formula  symmetry  system  theory  result  measured
Ba$_3$SnO  P6$_3$/mmc, no. 194  -  HSE06  computed lowest direct bandgap 0.55 eV; computed electronic band gap E$_g$ with SOC included 0.38 eV  -
Sc$_4$SiS$_2$  Cmcm, no. 63  (130) facet  r2SCAN  surface formation energy 0.9 J m⁻²  -
LiHg$_2$InS$_4$  I-4, no. 82  -  G0W0 with spin-orbit coupling  computed E$_{gap}$ 2.0 eV  -
NaLi3F4  Pm-3m  -  TDDFT on the F centre (PBE0, in an embedded cluster)  TDDFT mean energy of the F-centre absorption band 4.65 eV; photon energy hν of the lowest F-centre band component (TDDFT) 4.65 eV; F-center band splitting (TDDFT) 0.00 eV  -
diantimony pentoxide  C2/c, no. 15  element: O  r2SCAN  formation energy of a surface O vacancy 1.52 eV  -
wurtzite HgTe  P63mc  -  r²SCAN+rVV10  V/N 35 Å³/atom  HgTe (F-43m): volume = 33.85 Å³/atom (diffraction)
KBiSe$_2$  Fd-3m, no. 227  -  r²SCAN+rVV10  hydrogenic donor binding energy 1.3 meV; donor Bohr radius 57.7 Å; static relative permittivity ε$_r$ screening a point charge 87.1  -
LiCu$_4$Cd$_{10}$Ga$_5$S$_{20}$  I-4, no. 82  -  r2SCAN  ρ 4.51 g/cc; formation energy ΔE$_{cp}$ relative to the most competing phases 11 meV per atom; E$_{coh}$ 3.31 eV atom⁻¹  -
(11-20) Zr6AlLiI12 surface  No. 148  -  r²SCAN+rVV10  VBM depth below vacuum 3.6 eV  -
RbBa$_2$YTe$_4$  Cmmm, no. 65  neutral Te vacancy  r²SCAN+rVV10  net magnetic moment of the vacancy supercell relative to the pristine supercell 1 μB  -
PdZn$_{15}$Ge$_8$Si$_8$As$_{32}$  P-4, no. 81  -  r²SCANh  ρ 5.09 g/cc; formation energy ΔE$_{cp}$ relative to the most competing phases 27 meV per atom  -
MgZnTeSe  R3m, no. 160  -  HSE06  computed lowest direct bandgap 2.25 eV; computed electronic band gap E$_g$ with SOC included 1.94 eV; ρ 4.43 g/cc; formation energy ΔE$_{cp}$ relative to the most competing phases 11 meV per atom  -